Simulation summary

In experiments on LaHfNO2 (Pnma), the band gap is 3.35 eV. At the DFT-r2SCAN level, LaHfNO<sub>2</sub> (space group Pmma, #51) shows a calculated energy gap of 1.70 eV.
At the MACE-MPA-0 (machine-learned potential) level, InZnSiN<sub>3</sub> (space group Cc, #9) (+2.4% biaxial strain in the (001) plane) shows an average volume per atom of 12.5 Å3/atom.
At the WC level, ZrCu<sub>2</sub>Cd (space group Fm-3m, #225) shows an average volume per atom of 15.7 Å3/atom.
At the DFT-PBEsol level, In<sub>4</sub>As<sub>3</sub>P (space group P-43m, #215) (+1.5% uniaxial strain along [001]) shows an average volume per atom of 27.6 Å3/atom.